Crystal & Space group & Case & Theory & Computed bandgap [eV] & measured \\
\hline
RbLiCdO$_2$ & P3m1 & - & HSE06 & 2.72 & - \\
Ta$_2$O$_5$ (tantala) & Pmmn & - & SCAN+rVV10 & 2.77 & Ta2O5 (phase not stated): band gap = 3.9 eV \\
Pd$_3$PtAg$_2$S$_6$ & P-3m1 & - & PBEsol & 0.32 & - \\
Cd3HgZn3Se7 & R3m & - & HSE06 & 1.06 & - \\
Mg2SbN3 & Cmc21 & on the lattice of Mg2AsN3 & vdW-DF3-opt1 & 1.77 & - \\
ordered MgIn$_{1.5}$Al$_{0.5}$O$_4$ & R-3m & cell parameters taken from Cd$_2$In$_3$AlO$_8$ & evGW0@PBEsol & 3.45 & - \\
Ag$_2$CdSiSe$_3$Te & Cm & (100) plane strained biaxially by -3% & DD-PBE0 & 1.06 & - \\
Mg$_3$AgCu$_2$ & P4/mmm & - & optB88-vdW & 0.00 & - \\
Be$_3$CdSeTe$_3$ & R3m & - & DD-RSH-CAM & 2.08 & - \\
TaNbGe & Fmmm & cell parameters taken from TaNbSi & WC & 0.00 & - \\
Ti$_6$ZnGa & Pm-3 & - & HSE06 & 0.00 & - \\
KCaCoH$_6$ & F-43m & - & SCAN0 & 5.81 & - \\
TiV$_2$N & P4/nmm & - & HISS & 0.00 & - \\
GaAl$_2$N$_3$ & P6$_3$mc & P = 12 GPa & HSE06 & 5.02 & GaAl2N3 (alloy, P63mc): band gap = 4.87 eV (film, optical transmittance and reflectance) \\
MgZr2C & R-3m & - & LDA (VWN) & 0.00 & - \\
InGa2AlO6 & R-3 & at 10 GPa & PBEsol & 2.93 & - \\
PdPtNi$_2$ & P4/mmm & cell parameters taken from FePtNi$_2$ & PBEsol+DMFT & 0.00 & - \\
Ag$_3$AuSe$_2$ & R32 & +2% [11-20] uniaxial strain, lateral dimensions fixed & HSE06 & 0.64 & unstrained Ag3AuSe2 (I4132): band gap = 0.9 eV (powder, diffuse reflectance) \\
V$_2$Ga & I4/mmm & - & r2SCAN & 0.00 & - \\
rutile GeO2 & P42/mnm & -1% uniaxial strain along [001] & AM05 & 1.76 & unstrained GeO2 (rutile, P42/mnm): band gap = 4.68 eV \\
KTlH$_2$Cl$_4$ & I422 & - & PBEsol & 3.92 & - \\
RbNaMg2Sb2 & P4mm & - & B1WC & 1.66 & - \\
HfZr$_2$S$_6$ & P-31m & - & HSE06+D3(BJ) & 1.71 & - \\
tetragonal TaNbCu3Ru3 & P4mm, tetragonal & - & PBEsol & 0.00 & - \\
Al2In2NPAs2 & Amm2 & - & HSE06 & 0.00 & - \\
YGa$_3$N$_4$ & Pmm2 & cell parameters taken from InGa$_3$N$_4$ & r2SCAN & 1.96 & - \\
B1 indium nitride & - & - & HSE06 & 1.05 & InN (P63mc): band gap = 0.7 eV (photoluminescence) \\
KNbS$_2$ & P6$_3$/mmc & - & BEEF-vdW & 0.84 & - \\
K$_3$O$_4$Cl & I4/mmm & - & HSEsol & 0.00 & - \\
ordered HgSe$_{0.25}$Te$_{0.75}$ & R3m & - & M06-2X & 1.90 & - \\
CaMgSn$_2$O$_6$ & R3 & - & HSE06 & 4.47 & - \\
Ta4Nb4MnFe & Cmmm & - & PBEsol+DMFT & 0.00 & - \\